Calculated properties

DFT-PBEsol gives monoclinic GaNaAs (C2/m) a volume of 23 Å3/atom.

hybrid DFT (HSE06) gives beta-manganese dioxide (+1.5% biaxial strain in the (001) plane) a volume of 9 Å3/atom. Measurements on unstrained MnO2 (P42/mnm) find a volume of 9.21 Å³/atom (diffraction).

DFT-PBEsol gives cubic TiZrSr2O6 (Fm-3m) a volume of 13 Å3/atom.

SOGGA11 gives tetragonal Ir2PdTa3 (P4/mmm) a volume of 16 Å3/atom.

DFT-PBEsol gives monoclinic Na2RbCsSeS (C2) (remark: doubtful: it relaxed to a cell whose proportions differ from the given one's by over 8%) a volume of 30 Å3/atom.

DFT-PBEsol gives Zr2MnZn (P4/mmm) (at 2.5 GPa) a volume of 16 Å3/atom.

PET-OMat-S (machine-learned potential) predicts that orthorhombic In5Ru6P (Immm) has a volume of 16 Å3/atom.

DFT-PBEsol gives rocksalt tin monosulfide (Fm-3m) (at 4.5 GPa) a volume of 22 Å3/atom. In experiments on SnS (Fm-3m) at ambient pressure, the volume is 24.39 Å³/atom (diffraction).

TM predicts that hexagonal WLiRbO4 (P6_3) has a volume of 18 Å3/atom.

DFT (r2SCAN) gives orthorhombic Al2La2ZnMg (Immm) a volume of 25 Å3/atom.

TM gives trigonal PdCaPO6 (P312) a volume of 11 Å3/atom.

MACE-MPA-0 (machine-learned potential) gives orthorhombic Sn8AuAg (C222) a volume of 26 Å3/atom.

PET-OMAD-S (machine-learned potential) gives orthorhombic AuCaBa2 (Pmmn) (-2.4% biaxial strain in the (100) plane) a volume of 41 Å3/atom.

hybrid DFT (HSE06) predicts that tetragonal K2O8IBr (I-4m2) has a volume of 19 Å3/atom.

DFT (r2SCAN) predicts that monoclinic PdZr3Si3 (C2/m) (+1.5% biaxial strain in the (001) plane) has a volume of 18 Å3/atom.

MS-PBEl predicts that InS (Fm-3m) (at 1.5 GPa) has a volume of 22 Å3/atom. When InS (Pnnm) at ambient pressure is measured, the volume is 23.29 Å³/atom (diffraction).